Calculated properties

We ran DFT-PBEsol on PtPdNi2Si4 (Pm) and found that its formation energy per atom is -0.64 eV atom⁻¹.

We ran DFT-PBEsol on Mn2OSe (P-4m2) (-1% biaxial strain in the (001) plane) and found that its net magnetic moment μ is 0.00 μ_B/atom.

In the lab, GaP (P63mc) shows a band gap of 2.19 eV (nanostructure, film, 10 K, photoluminescence excitation). When hexagonal GaP (uniaxial strain ∥ [0001]: -0.8%) is calculated with BLYP+D3, the calculated energy gap is 1.21 eV.

When KMgNiO6I (P312) is calculated with DFT-r2SCAN, the maximum spin magnetic moment on a single atom is 1.646 Bohr magnetons.

We ran DFT-PBE on WMo3N4 (C2/m) (+1.5% (001) biaxial strain) and found that its density of states within about 0.2 eV of the Fermi energy is 0.487 states/eV per atom, its strain energy is 10.28 meV/atom and its average of the two in-plane principal stresses (tension taken as positive) is 10.61 GPa.

We ran PBEsol+U on VNCl (Cmmm) and found that its density of states within about 0.2 eV of the Fermi energy is 0.072 states/eV per atom, its spin polarization near the Fermi level is 95.80 % and its maximum spin magnetic moment on a single atom is 1.517 Bohr magnetons.

When InAlPSb (P-4m2) is calculated with DFT-r2SCAN, the mh* (harmonic average over directions) is 0.173 m_e.

When Sr2Ca2As2O (Cmm2) (-2% biaxial strain in the (100) plane) is calculated with DFT-r2SCAN, the V/N is 24.5 Å^3/atom.

When BaNi2PAs (P4mm) ((100)-layered antiferromagnetic order) is calculated with TPSS, the maximum spin magnetic moment on a single atom is 0.000 Bohr magnetons.

We ran GFN1-xTB (tight binding) on Si2CGe (P3m1) (+0.5% (0001) biaxial strain) and found that its density of states within about 0.4 eV of the Fermi energy is 0.100 states/eV per atom, its strain energy is 0.475 meV/atom and its average of the two in-plane principal stresses (tension taken as positive) is 0.967 GPa.

We ran DFT-PBE on ScInAlGaN4 (P2/m) and found that its calculated lowest direct bandgap is 1.152 eV.

When ZrTi5N6 (C2/m) (+2% biaxial strain in (001), no Poisson relaxation) is calculated with DFT-PBE, the density of states within about 0.4 eV of the Fermi energy is 0.457 states/eV per atom, the strain energy is 14.68 meV/atom and the average of the two in-plane principal stresses (tension taken as positive) is 11.41 GPa.

We ran MACE-MPA-0 (machine-learned potential) on KMgBO3 (P63/mmc) and found that its B0 is 93 GPa.

We ran DFT-PBEsol on beta-Ge3N4 (+3% uniaxial deformation along [0001], cell otherwise fixed) and found that its CBM effective mass is 0.22 m_e.

We ran DFT-PBE on Cu3HgC (Pm-3m) (-1.2% (001) biaxial strain) and found that its frequency of the lowest Γ-point optical mode (negative values denote imaginary frequencies) is 85.91 cm⁻¹.

When SnSiO4 (P-421m) is calculated with PBE+D3, the CBM effective mass is 0.26 m_e.